First-principles data

compound; system; functional; volume [A^3/atom]; experiment
beta′-AgZn; +0.5% uniaxial deformation along [111]; PET-OMAD-S (machine-learned potential); 15.2; unstrained AgZn (Pm-3m): volume 15.72 Å³/atom (diffraction)